Computed values

OsO$_2$ in P4$_2$/mnm by r2SCAN+D4 -> spin moment of Os 0.00 μB
NaOsO3 in Pnma by r2SCAN0 -> spin moment of Os 1.31 μB; vs measured: ordered moment = 1 μB (perovskite, for Os)